Simulation summary

According to DFT-LDA, Bi2 Rb1 (No. 227) has a ΔE<sub>f</sub> of -0.37 eV/atom.

According to DFT (r2SCAN), Ag1 Nb1 (No. 51) has a ΔE<sub>f</sub> of 0.29 eV/atom.

According to DFT (PBE), Ge2 Sb2 Te5 (No. 1) (P1 order with 56% unlike pairs) has a density of 5.938 g/cm³, a mean NN distance of 2.875 Å, a unit cell dimension a of 7.514 Å, a b lattice parameter of 7.546 Å and a c-axis lattice parameter of 11.39 Å. When Ge2 Sb2 Te5 (phase not stated) is measured, the density is 6.15 g/cm³ (approximate).

At the Stillinger-Weber (force field) level, Cd1 Hg3 Te6 Zn2 (No. 156) (remark: without LO-TO splitting) shows a highest-frequency Γ mode without LO–TO splitting of 263 cm-1.

According to SevenNet-0 (machine-learned potential), Co1 Ge2 Ni3 Si2 (No. 99) (+0.8% uniaxial strain along [001]) has a cell volume per atom of 12.4 Å³ per atom.

At the WC level, Ga2 Lu1 O6 Sc1 (No. 164) (on the lattice of ScLuAl2O6) shows a CBM effective mass of 0.35 m_0.

According to MACE-MPA-0+D3(BJ) (machine-learned potential), C1 Ge1 (No. 194) (at 1 GPa) (remark: without LO-TO splitting) has a highest-frequency Γ mode without LO–TO splitting of 751 cm-1.

According to DFT (r2SCAN), face-centered cubic Au has a C<sub>44</sub> of 26.58 GPa, a Poisson's ratio ν<sub>H</sub> in the Hill approximation of 0.442, a longitudinal wave speed c<sub>L</sub> in a polycrystal of 3.107 km/s, a transverse elastic wave velocity in the polycrystal of 1.004 km/s and a Debye temperature derived from elastic moduli of 130.9 K. In the lab, it shows a C44 of 42.4 GPa (single crystal, 300 K), a Poisson's ratio of 0.425 (300 K, fully annealed bulk), a longitudinal speed of sound of 3280 m/s (fcc, 293 K), a transverse speed of sound of 1.2 km/s (approximate) and a Debye temperature of 175 K (Bloch-Grüneisen fit to resistivity).

According to DFT (PBEsol), Nb1 O4 V1 (No. 119) (no spin) has a cell volume per atom of 10.8 Å³ per atom.

According to DFT (PBE), H3 K1 Nb1 (No. 221) (+1% biaxial strain in the (111) plane) (remark: without LO-TO splitting) has a highest-frequency Γ mode without LO–TO splitting of 1264 cm-1.

At the WC level, Cd1 O7 Si2 Sn1 (No. 5) (remark: doubtful: it includes the strain energy of another functional's geometry) shows a ΔE<sub>f</sub> of -2.19 eV/atom.

At the DFT (PBE) level, Al1 Ga1 In2 Se6 (No. 146) shows a cell volume per atom of 24.1 Å³ per atom.

According to DFT-LDA, Ni1 Pt1 (No. 166) (on the lattice of NiCu) has a near-Fermi-level density of states (DOS, window half-width ≈ 0.2 eV) of 1.499 states/eV per atom, a Fermi-surface average of v<sub>F</sub> of 3.568 10⁵ m/s, a spin polarization around the Fermi energy of -24.17 % and a largest local spin magnetic moment μ<sub>spin</sub> of 0.338 Bohr magnetons. Measurements on unstrained Ni0.5Pt0.5 (alloy, Fm-3m) find an ordered moment of 0.28 μB (for Ni, magnetic diffuse neutron scattering).

At the PBE+D4 level, rock-salt InP shows a Debye temperature derived from elastic moduli of 321.9 K. Experiment gives InP (zincblende, F-43m) a Debye temperature of 321 K (0 K).

According to DFT (PBE), Bi1 Ga2 La1 O6 (No. 123) (at 12 GPa) (remark: doubtful) has a reciprocal of the direction-averaged inverse hole effective mass of 1.251 m_0.

At the DFT (PBEsol) level, Cd1 Ge1 In2 O6 (No. 187) (remark: doubtful: it includes the strain energy of another functional's geometry) shows a ΔE<sub>f</sub> of -1.36 eV/atom.